Computed values

GGA-PBEsol gives chalcopyrite CdSiAs2 in I-42d a lattice constant a of 5.885 Å, a lattice constant c of 10.98 Å, a density of 5.069 g/cm³ and a mean distance to the nearest neighbour of 2.435 Å. In experiments on it, a = 5.884, c = 10.882 Å (chalcopyrite, 298 K) and the density is 5.12 g/cm³ (chalcopyrite, from lattice constants).

PBE+D3(BJ) predicts that ordered ZnIn0.5Al1.5O4 in Cm (-4.5% (100) biaxial strain, out-of-plane dimension fixed) has a mean electron effective mass of 0.33 electron masses.

r²SCAN gives rock-salt ZrN in Fm-3m a volume of 12.1 Å³ per atom. As measured, it has a volume of 11.99 Å³/atom (diffraction).

PET-OMAD-S (machine-learned potential) gives In7PAs3Sb3 in Imm2 a bulk modulus of 48 GPa.

GGA-PBE gives antifluorite Na2O a bulk modulus of 45 GPa. When Na2O (Fm-3m) is measured, the bulk modulus is 55.6 GPa (synchrotron powder X-ray diffraction in a diamond anvil cell).

r²SCAN gives Ti5NbC3N3 in Cm a volume of 10.1 Å³ per atom.

LDA predicts that CoMnP in Pnma has a net magnetic moment of 0.91 μB per atom. Experimentally, it has a saturation moment per atom of 1.01 μB (powder, magnetization).

GGA-PBEsol gives AlScLu2O6 in R-3 (+1.5% [1-100]/[0001] shear strain) a computed smallest direct gap of 4.181 eV.

PET-OMat-S (machine-learned potential) predicts that HfSi4C5 in P3m1 has a lowest optical phonon at the zone centre (negative if imaginary) of 54.93 cm⁻¹.

GGA-PBE predicts that Mn3VO8 in Pmmm (under biaxial strain of +1.5% in the (010) plane) (remark: doubtful) has a net magnetic moment of 0.32 μB per atom.

GGA-PBEsol gives SnTiSr2O6 in I4/m (under biaxial strain of -1.5% in the (100) plane) an energy relative to the unstrained cell of 6.407 meV/atom and a mean in-plane stress, positive in tension of -5.339 GPa.

r2SCAN+rVV10 gives FeNbP in F-43m a formation energy of -0.64 eV per atom.